Simulation summary

rock-salt mercuric sulfide (Fm-3m) | HISS | cell volume per atom 20.6 Å^3/atom; vs measured: HgS (F-43m): volume = 25.05 Å³/atom (diffraction)
aluminium niobate (Cmmm), uniaxially strained by -3% along [100] | r2SCAN | E_strain 19.10 meV/atom | applied uniaxial stress (σ > 0 for tension) -19.86 GPa
rhombohedral antimony (R-3m) | HSE06 | cell volume per atom 31.2 Å^3/atom; vs measured: volume = 29.99 Å³/atom (78 K, diffraction)
Mn4AlC (I422) | SevenNet-l3i5 (machine-learned potential) | G_VRH 70.97 GPa | polycrystalline Young's modulus (Hill) 181.8 GPa | second-order elastic constant C11 213.7 GPa | second-order elastic constant C12 86.03 GPa | second-order elastic constant C13 99.04 GPa | second-order elastic constant C33 259.4 GPa
aluminum antimonide (P6_3/mmc), (0001) biaxial strain, ε = +1% | LDA (remark: doubtful) | E_strain 0.480 meV/atom
ScCu4Ga (F-43m) | LDA | E_f -0.30 eV per atom
Mg3CdS4 (P-43m), uniaxially strained by -0.75% along [001] | HSE06 | theoretical E_gap 3.74 eV
La4Pd3O8 (I4/mmm) | PBEsol+DMFT | largest screened d-shell local moment in the paramagnetic phase 0.226 μB | largest equal-time local magnetic moment of any d shell 0.946 μB | quasiparticle mass enhancement 1.810
CaZnPb (P6_3mc), P = 0.5 GPa | LDA | DOS near EF (about ±0.2 eV) 0.116 states/eV per atom
strontium gallium tantalate (I4/m) | PBEsol | E_f -2.86 eV per atom
Zn5STe4 (I-4m2) | PET-OMAD-S (machine-learned potential) | lowest optical-branch frequency at the BZ center (negative for an imaginary mode) 43.62 cm-1 | directionally averaged lattice thermal conductivity κL at room temperature 8.815 W/(m·K) | 300 K lattice thermal conductivity (LTC) transverse to the c axis 10.10 W/(m·K) | isotopically pure lattice thermal conductivity κ_pure at room temperature, averaged over x, y and z 9.090 W/(m·K)
La4SnS3 (I4/mmm) | PET-OMat-S (machine-learned potential) | second-order elastic constant C44 20.76 GPa | highest phonon frequency at q = 0 for the cell used in the calculation 255.9 cm-1 | νH 0.279 | polycrystalline longitudinal sound velocity 4.438 km/s | aggregate shear-wave velocity VS 2.459 km/s | elastic Debye temperature θD 268.1 K